GW (G₀W₀@HSE06) gives monoclinic Bi2Si2O7 (C2/m) (+1% biaxial strain in (001), no Poisson relaxation) a calculated E_gap of 4.1 eV.
HSE06+D3(BJ) predicts that monoclinic C8H10N2 (P21/c) has a calculated E_gap of 7.8 eV.
r2SCAN+D4 gives monoclinic C4H11NO2 (P21/c) (under 4.5 GPa pressure) a calculated E_gap of 5.9 eV.
DFT-PBEsol predicts that orthorhombic nickel palladium germanide Ni2Pd4Ge3 (Amm2) (+2% equibiaxial strain in (001)) has a V/N of 14 A^3/atom.
PET-OMat-S (machine-learned potential) gives Sr2UMgO6 (Fm-3m) an incompressibility of 110 GPa.
DFT-PBEsol gives monoclinic Cr2Cu2Ba2TeS5 (Pm) a G_VRH of 32.32 GPa, a Young's modulus (Voigt–Reuss–Hill average) of 82.02 GPa, a maximum spin magnetic moment on a single atom of 2.833 μB, a ν_VRH of 0.269, an aggregate compressional wave velocity VP of 4.422 km s⁻¹ and a transverse acoustic velocity vT in polycrystalline form of 2.486 km s⁻¹.
DFT (r2SCAN) predicts that monoclinic gold chromium sulfide AuCrS2 (P2/c) (remark: not the ground state) has a harmonic mean of the directional hole effective masses of 0.417 m_0, a G_VRH of 36.36 GPa, a Young's modulus (Voigt–Reuss–Hill average) of 95.89 GPa, a maximum spin magnetic moment on a single atom of 2.885 μB, a ν_VRH of 0.319 and an aggregate compressional wave velocity VP of 4.445 km s⁻¹.
hybrid DFT (HSE06) predicts that Sr4ZnCdSi4O2S12 (P-4) has an incompressibility of 44 GPa.
PET-OMat-S (machine-learned potential) gives TaNb2Cr2N5 (Imm2) (at 10 GPa) a V/N of 10 A^3/atom.
hybrid DFT (HSE06) gives ZnTe (P6422) a formation energy from the elements of -0.4 eV atom⁻¹. In the lab, ZnTe (F-43m) shows a formation enthalpy of -119.2 kJ/mol, or -0.6177 eV/atom (experimental value from handbooks).
DFT (r2SCAN) predicts that tetragonal hafnium tantalum molybdenum germanide HfTaMo2Ge2 (P4mm) has a near-Fermi-level density of states (DOS, window half-width ≈ 0.2 eV) of 0.669 states/eV per atom.
evGW@r2SCAN gives rhombohedral Al4Si3GeO14 (R-3m) (using the Sc4Si3GeO14 cell parameters) a calculated Eg (direct) of 5.551 eV and a median optical transition energy E_med of 13.90 eV.
MACE-MPA-0 (machine-learned potential) gives tetragonal intermetallic Co3Pd2 (P4/mmm) a V/N of 13 A^3/atom.
hybrid DFT (HSE06) gives a two-dimensional crystal of GaB3N2P2 (in-plane uniaxial ε = +1%, ⊥ shortest lattice translation) a calculated Eg (direct) of 3.102 eV, an E(ε) − E(0) of 1.322 meV atom⁻¹ and an in-plane uniaxial stress (+ tensile, − compressive) of 2.158 N/m.
hybrid DFT (HSE06) gives orthorhombic lead silicide PbSi5 (Fmm2) (under uniaxial strain of -3% in the [100] direction) a calculated E_gap of 0.0 eV.
DFT (LDA) predicts that tetragonal intermetallic Mn2PbAl (P4/mmm) has a near-Fermi-level density of states (DOS, window half-width ≈ 0.2 eV) of 0.728 states/eV per atom, an average Fermi velocity of 3.472 10⁵ m/s and a spin polarisation of the electronic states near the Fermi level of -34.89 %.
GW (G₀W₀@HSE06) gives hexagonal zinc(II) selenide (under uniaxial strain of -1.5% in the [1-100] direction) a calculated Eg (direct) of 2.844 eV. Measurements on unstrained ZnSe (wurtzite, P63mc) find a band gap of 2.8 eV (300 K, direct).
HSE06+D3 predicts that antimonselite (antimony triselenide) (shear strain of +4.5% between the [001] and [010] directions) has an avg. NN distance rNN of 2.619 Å, a shortest bond length from Se to its first coordination sphere of 2.581 Å and a maximum first-shell bond length around selenium of 2.790 Å.
LDA+SOC predicts that tetragonal RuYPO (P4/nmm) (+0.5% equibiaxial strain in (001)) has a near-Fermi-level density of states (DOS, window half-width ≈ 0.2 eV) of 0.307 states/eV per atom.
DFT-PBEsol gives ZrV2CrC4 (R3m) a total magnetic moment per atom of 0.1 μ_B/atom.
hybrid DFT (HSE06) predicts that orthorhombic In5As3S3 (Pmm2) (+2.4% equibiaxial strain in (010)) has a maximum first-shell bond length around sulfur of 2.584 Å and a strain perpendicular to the (010) plane of -1.000 %.
DFT (r2SCAN) gives In4Al2N3P3 (P3m1) (on the lattice of In4Al2N3As3) a near-Fermi-level density of states (DOS, window half-width ≈ 0.4 eV) of 0.076 states/eV per atom.
SCAN predicts that tetragonal intermetallic WVPd4 (P4/mmm) has a near-Fermi-level density of states (DOS, window half-width ≈ 0.2 eV) of 0.860 states/eV per atom.
DFT (r2SCAN) predicts that monoclinic intermetallic Ni5Sn (C2/m) (in the ferromagnetic phase) has a cell parameter a of 7.973 Å, a length of lattice vector b of 3.639 Å, a lattice parameter c of 5.161 Å, a crystallographic density Dx of 9.569 g/cm³, an avg. NN distance rNN of 2.464 Å and a lattice parameter β (conventional cell) of 107.2 deg.